Simulation summary

L12 Al3Pu, +4.5% biaxial strain in the (001) plane, other dimensions held by r2SCAN+SOC → average DOS within approximately ±0.4 eV of the Fermi level 0.995 states/eV per atom, largest local spin magnetic moment μ_spin 4.987 Bohr magnetons, maximum magnitude of the site-projected orbital moment 1.596 Bohr magnetons
hexagonal Cl2CsHgNO3 (P63/mmc), +1% biaxial strain in the (10-10) plane by HSE → calculated band gap 4.6 eV [expt.: unstrained Cl2CsHgNO3 (P63/mmc): band gap 3.1 eV]
tetragonal CGeSn2 (I-42d) by rSCAN (remark: doubtful: the gap is so narrow that the bands may be crossed or inverted) → calculated band gap 0.1 eV
rhombohedral MgHfO3 (magnesium hafnate) (R-3) by MACE-MPA-0 (machine-learned potential) → arithmetic mean of the Voigt and Reuss shear moduli 73.58 GPa, Young's modulus E in the Hill approximation 188.5 GPa, elastic constant C11 276.0 GPa, elastic constant C12 114.5 GPa, elastic constant C13 76.87 GPa, elastic constant C33 218.6 GPa
orthorhombic BeMg5NiSe8 (Immm) by HSE (remark: doubtful) → CBM effective mass 0.40 mₑ
CrFeB4 (P6/mmm) by PET-OMat-S (machine-learned potential) (remark: without LO-TO splitting) → highest Γ-point phonon frequency 880 cm-1
tetragonal AgLaMgSi2 (I-4m2) by TPSS → average DOS within approximately ±0.2 eV of the Fermi level 0.493 states/eV per atom
TaRu2Al5 (I4/mmm), at 6 GPa by PBEsol+DMFT → largest local d moment surviving at long times in the paramagnet 0.090 Bohr magnetons, highest instantaneous on-site magnetic moment of the d electrons 1.350 Bohr magnetons, effective mass enhancement 1.066